Computed values

## trigonal C4 Si3 Ti1 (space group P3m1)
PET-OMat-S (machine-learned potential) results
remark: without LO-TO splitting
highest-frequency Γ mode without LO–TO splitting: 846 cm-1

## monoclinic Al1 Ga5 N6 (space group Cm)
GFN1-xTB (tight binding) results
remark: without LO-TO splitting
highest-frequency Γ mode without LO–TO splitting: 514 cm-1

## trigonal B1 N2 Sc1 (space group P3m1)
PET-OMat-S (machine-learned potential) results
remark: without LO-TO splitting
highest-frequency Γ mode without LO–TO splitting: 1050 cm-1

## thortveitite-type Mg2As2O7 (space group C2/m), -1.5% biaxial strain in the (010) plane
PET-OMat-S (machine-learned potential) results
remark: without LO-TO splitting
highest-frequency Γ mode without LO–TO splitting: 964 cm-1
expt.: unstrained Mg2As2O7 (C2/m): highest zone-centre phonon 1006 cm⁻¹ (powder, highest infrared absorption maximum)

## orthorhombic B4 N3 P1 (space group Amm2)
r2SCAN results
remark: without LO-TO splitting
highest-frequency Γ mode without LO–TO splitting: 1123 cm-1

## NaCl (common salt)
PBE results
remark: without LO-TO splitting
highest-frequency Γ mode without LO–TO splitting: 152 cm-1
expt.: NaCl (Fm-3m): highest zone-centre phonon 164 cm⁻¹ (film, far-infrared transmission)

## SnSiO4 (space group Cmmm), +1% uniaxial strain along [001]
PBE results
remark: without LO-TO splitting
highest-frequency Γ mode without LO–TO splitting: 799 cm-1

## tetragonal O2 S1 Sm1 Ti1 (space group P4/mmm)
MACE-MPA-0 (machine-learned potential) results
remark: without LO-TO splitting
highest-frequency Γ mode without LO–TO splitting: 419 cm-1

## CaCl2-type calcium dibromide (space group Pnnm), ε_biax = +2.4% in the (100) plane
vdW-DF-cx results
remark: without LO-TO splitting
highest-frequency Γ mode without LO–TO splitting: 202 cm-1

## K2TaVS6 (space group P4/mmm)
SevenNet-0 (machine-learned potential) results
remark: without LO-TO splitting
highest-frequency Γ mode without LO–TO splitting: 351 cm-1

## rhombohedral MgSnO3 (magnesium metastannate) (space group R32)
PBE results
remark: without LO-TO splitting
highest-frequency Γ mode without LO–TO splitting: 601 cm-1

## hexagonal Bi1 Sb1 Ti6 (space group P-6m2)
SevenNet-l3i5 (machine-learned potential) results
remark: without LO-TO splitting
highest-frequency Γ mode without LO–TO splitting: 227 cm-1

## rock-salt lead monoselenide
MACE-MPA-0 (machine-learned potential) results
remark: without LO-TO splitting
highest-frequency Γ mode without LO–TO splitting: 41 cm-1
expt.: zone-centre TO phonon 44 cm⁻¹ (NaCl type, 77 K)

## monoclinic Cl4 Mg1 Zn1 (space group C2/m), ε_biax = -1.6% in the (100) plane
PBE+D3(BJ) results
remark: without LO-TO splitting
highest-frequency Γ mode without LO–TO splitting: 338 cm-1

## Ge3Si3N8 (space group R3)
PET-OMat-S+D3(BJ) (machine-learned potential) results
remark: without LO-TO splitting
highest-frequency Γ mode without LO–TO splitting: 902 cm-1

## orthorhombic K2 Nb1 O6 Sb1 (space group Pmm2)
MACE-MPA-0 (machine-learned potential) results
remark: without LO-TO splitting
highest-frequency Γ mode without LO–TO splitting: 748 cm-1

## MoS2 (moly disulfide), atomically thin sheet, under an in-plane biaxial strain of +2%
non-SCC DFTB+LJ (tight binding) results
remark: without LO-TO splitting
highest-frequency Γ mode without LO–TO splitting: 709 cm-1

## C (carbon), atomically thin sheet, uniaxial strain of +2.4% in the sheet plane, transverse to the shortest primitive vector
LCBOP (force field) results
remark: without LO-TO splitting
highest-frequency Γ mode without LO–TO splitting: 1484 cm-1

## trigonal Co1 Ir1 Ru1 Si6 (space group P3m1)
PET-OMat-S (machine-learned potential) results
remark: without LO-TO splitting
highest-frequency Γ mode without LO–TO splitting: 350 cm-1

## orthorhombic Ga2 Lu1 Pd1 (space group Cmmm)
PET-OMAD-S (machine-learned potential) results
remark: doubtful: it relaxed to a cell whose proportions differ from the given one's by over 8%; without LO-TO splitting
highest-frequency Γ mode without LO–TO splitting: 259 cm-1

## CsSnI2Br perovskite (space group P4/mmm), -1.5% uniaxial strain along [100]
PET-MAD-S 1.6 (machine-learned potential) results
remark: without LO-TO splitting
highest-frequency Γ mode without LO–TO splitting: 73 cm-1

## CuAu-ordered Ga2SbAs (space group P-4m2), +1.6% biaxial strain in the (100) plane, other dimensions held
PBEsol results
remark: without LO-TO splitting
highest-frequency Γ mode without LO–TO splitting: 234 cm-1

## TiSi (space group Cmmm)
r2SCAN results
remark: without LO-TO splitting
highest-frequency Γ mode without LO–TO splitting: 366 cm-1

## tetragonal SiO2 (silicon(IV) oxide) (space group I4/mcm)
PET-MAD-S 1.6+D3(BJ) (machine-learned potential) results
remark: without LO-TO splitting
highest-frequency Γ mode without LO–TO splitting: 1043 cm-1
expt.: SiO2 (rutile (stishovite), P42/mnm): highest zone-centre phonon 967 cm⁻¹ (Raman scattering)

## tetragonal Hf2 Li1 (space group I4/mmm)
PBEsol results
remark: without LO-TO splitting
highest-frequency Γ mode without LO–TO splitting: 375 cm-1

## rhombohedral Sb4 Se1 Te5 (space group R-3m)
PBE+D3(BJ) results
remark: without LO-TO splitting
highest-frequency Γ mode without LO–TO splitting: 177 cm-1

## TaRe (space group Cmmm), +1% uniaxial strain along [010]
LDA results
remark: without LO-TO splitting
highest-frequency Γ mode without LO–TO splitting: 210 cm-1

## hexagonal Ge3 Si1 (space group P-6m2)
PBEsol results
remark: without LO-TO splitting
highest-frequency Γ mode without LO–TO splitting: 453 cm-1

## rhombohedral ZnSiO3 (zinc metasilicate) (space group R32)
rigid-ion Morse (force field) results
remark: without LO-TO splitting
highest-frequency Γ mode without LO–TO splitting: 920 cm-1

## cubic RbCl (rubidium chloride) (space group Fm-3m), fixed CsCl cell
PET-MAD-S 1.6 (machine-learned potential) results
remark: without LO-TO splitting
highest-frequency Γ mode without LO–TO splitting: 76 cm-1
expt.: unstrained RbCl (NaCl structure, Fm-3m): zone-centre TO phonon 124 cm⁻¹ (80 K, inelastic neutron scattering)

## tetragonal Au1 Na1 Se1 (space group P4/nmm)
PET-OMat-S (machine-learned potential) results
remark: without LO-TO splitting
highest-frequency Γ mode without LO–TO splitting: 158 cm-1

## AuAlS2 (space group P63/mmc)
PBEsol+D3 results
remark: without LO-TO splitting
highest-frequency Γ mode without LO–TO splitting: 524 cm-1